Simulation summary

VS2 in R-3m (+1.6% biaxial strain in the (0001) plane, other dimensions held) was studied in r²SCAN+D3(BJ) (remark: without LO-TO splitting), where its highest zone-center phonon equals 408 cm⁻¹. When unstrained VS2 (P-3m1) is measured, the highest zone-centre phonon is 390 cm⁻¹ (powder, 5 K, far-infrared absorption in a CsI pellet).
Within EAM (force field), γ-TiCu in P4/nmm (under biaxial strain of -3% in the (110) plane) (remark: without LO-TO splitting) is found to have a highest zone-center phonon of 296 cm⁻¹.